First-principles data

C6H8B2O4 in P-1, +1.2% equibiaxial strain in (010) / HSE06+D3 (remark: doubtful) / hole eff. mass (directional harmonic avg.) 1.607 m_e
URh5Al2 in I4/mmm / DFT (PBEsol) / enthalpy of formation -0.80 eV atom⁻¹
Ba2RuCdN in P4/mmm, with the lattice vectors of Ba2RuZnN / DFT (PBEsol) / electronic density of states near the Fermi level (within about 0.2 eV) 0.496 states/eV per atom / Hill shear modulus 30.70 GPa / modulus of elasticity (Hill average) 80.44 GPa / single-crystal elastic constant C11 118.4 GPa / single-crystal elastic constant C12 14.18 GPa / single-crystal elastic constant C13 36.32 GPa
Ga5AlN2As4 in Cm, +3% uniaxial strain along [001] / r2SCAN meta-GGA / cell length a 15.74 Å / b 3.750 Å / lattice parameter c 7.805 Å / density ρ 5.226 g/cm^3 / average nearest-neighbor distance 2.175 Å / minimum distance from As to its nearest neighbors 2.378 Å
Ca2MnSe3 in Cmcm, ferromagnetic order / DFT (PBEsol) / volume per atom 24.4 A^3/atom
Al6NP4As in P3m1 / optB86b-vdW / median of the energy distribution of optical transitions 4.788 eV
B20 CoGe in P213, +1.5% biaxial strain in the (111) plane, other dimensions held / DFT (PBEsol) / strain energy 6.614 meV atom⁻¹ / average in-plane stress (σxx + σyy)/2 (tensile > 0) 5.953 GPa
MgHg2Be2Te5 in R3m / PET-MAD-S 1.6 (machine-learned potential) / volume per atom 29.8 A^3/atom
Ta3TiC4 in Pm-3m / HSE06 hybrid DFT / enthalpy of formation -0.85 eV atom⁻¹
BaRuPF in P4/nmm / DFT (PBEsol) / enthalpy of formation -2.07 eV atom⁻¹
Ba3SrRh2O9 in P-3m1 / r2SCAN meta-GGA / density ρ 6.042 g/cm^3 / average nearest-neighbor distance 2.136 Å / cell length a 5.757 Å / lattice parameter c 8.133 Å / average distance from the Rh site to its 6 nearest neighbors 1.965 Å
Cs2PbF2Br4 in C2/m / HSE06 hybrid DFT / theoretical direct band gap 2.393 eV
InGaB4As6 in Cm / HSE06 hybrid DFT / minimum distance from As to its nearest neighbors 2.077 Å / longest As–X distance (X = first-shell neighbor) 2.156 Å
HfFeAl5 in P4/mmm, under 2.5 GPa / WC / theoretical band-gap energy 0.00 eV
La3BiSe2 in P-3m1, +0.5% equibiaxial strain in (0001) / DFT (PBEsol) / electronic density of states near the Fermi level (within about 0.2 eV) 0.488 states/eV per atom / strain energy 0.367 meV atom⁻¹ / average in-plane stress (σxx + σyy)/2 (tensile > 0) 0.417 GPa
In3PAs2 in I-4m2 / LMBJ / theoretical direct band gap 0.826 eV; vs observed: In3PAs2 (alloy, F-43m): band gap 0.7 eV (0 K, transmission edge and photoluminescence)
Zr5Sb4 in P63/mcm / optB88-vdW (remark: doubtful: it includes the strain energy of another functional's geometry) / enthalpy of formation -0.62 eV atom⁻¹
CaIr2In2 in I4/mmm, started as I4/mmm / DFT (PBEsol) / volume per atom 21.2 A^3/atom
V4MnRu in P4/mmm / AM05 / electronic density of states near the Fermi level (within about 0.2 eV) 0.613 states/eV per atom
SnGe2C3Si2 in P1, +1.2% equibiaxial strain in (001) / N12 / volume per atom 14.1 A^3/atom
Nb8Ta in I4/mmm, with the lattice vectors of V8Ta / r2SCAN meta-GGA / average nearest-neighbor distance 2.613 Å / average distance from the Nb site to its 14 nearest neighbors 2.796 Å
Na2MnSiSe4 in P-4, +0.5% equibiaxial strain in (100) / HSE06 hybrid DFT / magnetic moment 0.00 μ_B/atom
Be2Zn3S3Te2 in R3m, +3.6% shear, axes [0001] and [1-100] / r²SCAN+SOC / hole eff. mass (directional harmonic avg.) 0.289 m_e
La3YIn4 in P4/mmm, under uniaxial strain of +4.5% in the [100] direction / revTPSS / electronic density of states near the Fermi level (within about 0.2 eV) 0.588 states/eV per atom
barium disilicide (BaSi2) in P4332 / WC / volume per atom 24.9 A^3/atom; vs observed: BaSi2 (P-3m1): volume 25.20 Å³/atom (diffraction)
Zr5Te4 in I4/m, uniaxial ε_[100] = +3%, ε⊥ = 0 / MS-PBEl / theoretical band-gap energy 0.00 eV
A7 phosphorus in R-3m, uniaxial ε_[1-100] = +1%, ε⊥ = 0 / DFT-LDA / electronic density of states near the Fermi level (within about 0.2 eV) 0.168 states/eV per atom / mean Fermi speed 6.348 10⁵ m/s
cadmium sulfide (CdS) in P3m1 / r²SCAN+rVV10 / theoretical band-gap energy 1.52 eV; vs observed: CdS (phase not stated): band gap 2.42 eV (direct, bulk)
A15 trivanadium silicide, +1.5% shear, axes [110] and [001] / DFT (PBEsol) / electronic density of states near the Fermi level (within about 0.2 eV) 1.505 states/eV per atom / strain energy 0.529 meV atom⁻¹ / shear stress σs 1.007 GPa
Ni2CuAl5 in Imm2 / rev-vdW-DF2 / theoretical band-gap energy 0.00 eV
Cs2KCrF6 in Fm-3m / r2SCAN meta-GGA / volume per atom 18.2 A^3/atom; vs observed: volume 18.25 Å³/atom (diffraction)
Ba2CaSb2 in P-3m1 / PET-OMat-S (machine-learned potential) (remark: without LO-TO splitting) / maximum zone-center phonon frequency (no LO-TO splitting) 126 cm^-1